DFT results

ordered Cd0.5Zn0.5Se (#160), +2% biaxial (0001) strain at constant perpendicular cell length / HSE06@PBE / theoretical E_gap: 1.61 eV [expt.: unstrained Cd0.5Zn0.5Se (alloy, F-43m): band gap 2.1 eV (experimental value quoted from Adachi's 2009 compilation)]
cubic K2SiF6, (001)-plane biaxial strain: +3% / r2SCAN / theoretical E_gap: 8.37 eV [expt.: unstrained K2SiF6 (Fm-3m): optical gap 9.6 eV (powder, 7.3 K, exciton peak in synchrotron VUV luminescence excitation spectrum)]
Co-Pd-Ni compound CoPd2Ni (#123) / LDA / theoretical E_gap: 0.00 eV
MgZn5O6 (R3), +2% biaxial strain in the (0001) plane / PBE / theoretical E_gap: 1.12 eV
AgTaO3 (Pm-3m), on the lattice of KTaO3 / GW (G0W0 from LDA) / theoretical E_gap: 2.86 eV
Fe-Co-Ni compound FeCoNi (#107), (100)-plane biaxial strain: +1% / PBE / theoretical E_gap: 0.00 eV
NbSi4C5 (#119), uniaxial strain ∥ [001]: +1% / revTPSS / theoretical E_gap: 0.00 eV
zinc blende Si0.5Ge0.5 (#216) / PBEsol / theoretical E_gap: 0.46 eV [expt.: Si0.5Ge0.5 (alloy, amorphous): optical gap 1.43 eV (film, hydrogenated a-Si,Ge:H, about 50 at.% Ge, magnetron sputtered, Tauc plot)]
zirconium molybdenum chromium nitride Zr2Mo5CrN8 (#10), (001)-plane biaxial strain: +3.6% / LDA / theoretical E_gap: 0.00 eV
SnPtS2Se2, two-dimensional crystal / PBE0@PBE / theoretical E_gap: 2.30 eV
WMoS2Se2 (#187), uniaxial strain ∥ [1-100]: +2% / HSE06@PBE / theoretical E_gap: 1.24 eV [expt.: WMoS2Se2 (alloy, P63/mmc): optical gap 1.74 eV (nanostructure, UV-Vis absorbance)]
W2SnS5Se, two-dimensional crystal / PBE / theoretical E_gap: 0.33 eV